DFT results

According to DFT-HSE06, MgBeNF (space group R-3m) has a computed minimum vertical gap between the valence and conduction bands of 5.34 eV.
According to DFT-r2SCAN, rhombohedral LiVO3 (space group R3c) has an atomic volume of 9.4 Å^3/atom.
At the DFT-r2SCAN level, Cd3Te2S (space group Cc) shows a total magnetic moment per atom of 0.00 μB per atom.
At the r²SCAN+U level, tetragonal La2Cu2O5 (space group P42/m) shows a total magnetic moment per atom of 0.00 μB per atom.
At the Eliashberg theory (on r²SCAN's linear response, with PBEsol's spin-orbit correction) level, cubic AgTe2 (space group Pa-3) (spin-orbit: if heavy) shows an isotropic Eliashberg Tc of 3.0 K, a r2SCAN superconducting critical temperature from the anisotropic Eliashberg equations with any spin–orbit coupling (SOC) correction applied of 3.1 K, an electron-phonon coupling strength of 0.81, a r2SCAN logarithmically averaged phonon energy ħω_log, with the spin-orbit coupling correction if any of 6.9 meV, a r2SCAN electronic specific heat coefficient γ, including any spin-orbit correction of 7.79 mJ/(mol K²) and a clean-limit λL (r2SCAN, SOC-corrected where applicable) of 84 nm.
According to phonons alone in r²SCAN, at 300 K, Pd2Cu3 (space group P4/m) has an electron mean free path at 300 K of 51.1 nm.
At the r²SCAN+rVV10 level, rhombohedral Ca2AsI (space group R-3m) shows a modulus of rigidity of 23 GPa and a modulus of elasticity of 57 GPa.
According to r²SCAN+rVV10, InGaSe3S2 (space group P1) has an atomic volume of 25.1 Å^3/atom.
At the a calculation of effective masses (r²SCAN on HSE06's structure, without spin-orbit coupling) level, Bi2(SeO3)2(SeO4) (space group C2/c) shows an electron DOS mass of 2.91 m_0, a DOS effective mass md* for holes of 9.49 m_0, an average hole effective mass of 8.75 m_0, a closest approach in energy of the next band to the lowest conduction band in the vicinity of the CBM of 0.09 eV, an electron effective mass in the lightest direction of 0.63 m_0 and a maximum directional electron effective mass of 10.87 m_0.
Experimentally, MgCN2 (R-3m) has a formation enthalpy of -60.3 kcal/mol, or -0.654 eV/atom (298 K). At the DFT-r2SCAN level, rhombohedral MgCN2 (space group R-3m) shows a formation energy per atom of -0.75 eV/atom.
At the DFT-r2SCAN level, TcMn3B4 (space group Cmc21) shows a maximum magnetic moment on an individual atom of 2.61 Bohr magnetons, a magnetisation μ0M of 1.31 T, an absolute DOS spin polarization at EF of 18 % and a ferromagnetic stabilization energy relative to the lowest competing magnetic order of 64 meV per magnetic atom.
In experiments on Ge2SeS (alloy, Pnma), the band gap is 1.38 eV (polarised absorption and photoreflectance). According to r²SCAN+rVV10, rhombohedral Ge2SeS (space group R3m) has a computed band-gap energy of 0.24 eV.
At the r²SCAN+rVV10 level, trigonal CdZnSeS (space group P3m1) shows an atomic volume of 23.7 Å^3/atom.
According to HSE06, on the structure from r²SCAN+rVV10, Mo16S31 (space group R3m) has a HSE06 electronic dielectric constant of 11.95.
According to r²SCAN+rVV10, rhombohedral La2Ga2Te (space group R-3m) has a formation energy per atom of -1.28 eV/atom.
At the r²SCAN+rVV10 with independent particles and HSE06's gap level, orthorhombic SrSn2S3 (space group Imm2) shows a variation of the optical absorption onset with polarisation of 0.61 eV, a high-frequency dielectric constant ε∞ in the independent-particle approximation of 13.03, a theoretical maximum solar cell efficiency for a film 500 nm thick of 24.0 % and an absorption coefficient at 589 nm of 20.67 per μm.
According to r²SCAN+U, trigonal NiTa2O6 (space group P321) (remark: without LO-TO splitting) has a maximum zone-center phonon frequency (no LO-TO splitting) of 872 cm-1.
At the DFT-r2SCAN level, tetragonal Be2GeO4 (space group I-4) shows a computed band-gap energy of 4.86 eV.
At the DFT-r2SCAN level, tetragonal DyNiSb2 (space group P4/nmm) (remark: 4f moments left out) shows a total magnetic moment per atom of 0.00 μB per atom.
At the DFT-r2SCAN level, cubic OsIr7Al8 (space group Pm-3m) shows a modulus of rigidity of 148 GPa and a modulus of elasticity of 372 GPa.
According to r²SCAN+U, monoclinic KTl3Cu4O4 (space group C2) has an atomic volume of 19.2 Å^3/atom.
According to DFT-r2SCAN, TiMo3N4 (space group Fmm2) has an atomic volume of 9.9 Å^3/atom.
According to DFT-r2SCAN, a (100) slab of orthorhombic MgGeN2 (space group Pna21) has an ionization potential (IP) of 4.97 eV.
At the DFT-r2SCAN level, RhSbO4 (space group Cmmm) shows a formation energy per atom of -1.27 eV/atom.